{"compound": "rock-salt NaF", "space_group": "Fm-3m", "method": "rev-vdW-DF2", "second-order elastic constant C33 [GPa]": 104, "second-order elastic constant C44 [GPa]": 27.6, "second-order elastic constant C66 [GPa]": 27.6, "experiment": "C44 28.1 GPa (295 K)"}
{"compound": "bcc Nb", "method": "AM05", "second-order elastic constant C33 [GPa]": 265, "second-order elastic constant C44 [GPa]": 19.0, "second-order elastic constant C66 [GPa]": 19.0, "experiment": "C44 28.7 GPa (single crystal, 300 K)"}
{"compound": "B1 KBr", "method": "SCAN", "second-order elastic constant C33 [GPa]": 41.3, "second-order elastic constant C44 [GPa]": 5.3, "second-order elastic constant C66 [GPa]": 5.3, "experiment": "C44 5.08 GPa (single crystal, 298 K)"}
{"compound": "orthorhombic CuFe₂S₃", "method": "BLYP", "second-order elastic constant C33 [GPa]": 92.6, "second-order elastic constant C44 [GPa]": 26.3, "second-order elastic constant C66 [GPa]": 19.1}
{"compound": "cubic CaF₂", "method": "revPBE", "second-order elastic constant C33 [GPa]": 142, "second-order elastic constant C44 [GPa]": 24.1, "second-order elastic constant C66 [GPa]": 24.1, "experiment": "C44 33.9 GPa (fluorite, single crystal, 298 K), C66 33.8 GPa (fluorite, single crystal)"}
{"compound": "pyrite-type NiS₂", "method": "r2SCAN+rVV10", "second-order elastic constant C33 [GPa]": 201, "second-order elastic constant C44 [GPa]": 70.6, "second-order elastic constant C66 [GPa]": 70.6}
{"compound": "antifluorite Be₂B", "space_group": "Fm-3m, No. 225", "method": "rVV10", "second-order elastic constant C33 [GPa]": 263, "second-order elastic constant C44 [GPa]": 138, "second-order elastic constant C66 [GPa]": 138}
{"compound": "rock-salt EuS", "space_group": "Fm-3m", "method": "PBE", "second-order elastic constant C33 [GPa]": 134, "second-order elastic constant C44 [GPa]": 28.7, "second-order elastic constant C66 [GPa]": 28.7, "experiment": "C44 27.3 GPa (NaCl type, single crystal)"}